Crystal; Space group; Functional; Remark; Result; lab value
CdHg2Zn2Te5; Imm2; DFT (PBEsol); -; ΔEf -0.3 eV/atom; -
hexagonal CaPb9Co2; P6/mmm; PET-OMat-S (machine-learned potential); -; volume 29 Å³ per atom; -
trigonal Tl2In2Cr2O7; P-3m1; PBE+U; -; maximum atom-resolved spin moment 1.780 Bohr magnetons; -
Ta2CrN3; P-62m; DFT-LDA; -; "mean density of states in a window of roughly ±0.2 eV centred on EF 0.357 states/eV per atom; spin polarization near EF 64.56 %; maximum atom-resolved spin moment 1.307 Bohr magnetons"; -
Sn2SSe; P4/mmm; DFT (PBE); -; volume 26 Å³ per atom; -
cubic AlGe2TaO6; Fm-3m; DFT-LDA; -; volume 11 Å³ per atom; -
hexagonal Ta3SnS6; P63/mcm; DFT (PBE); -; "lattice parameter along the a axis 5.806 Å; cell parameter along the c axis 14.71 Å; density ρ 6.604 g/cm³; average distance from each atom to its closest neighbor 2.523 Å; shortest bond length from Ta to its first coordination sphere 2.482 Å; maximum first-shell Ta–neighbour separation r_max 2.496 Å"; -
hexagonal WMoS2Se2; P-6m2; GW (G0W0 from LDA); doubtful; calculated band-gap energy 0.9 eV; WMoS2Se2 (alloy, P63/mmc): optical gap 1.74 eV (nanostructure, UV-Vis absorbance)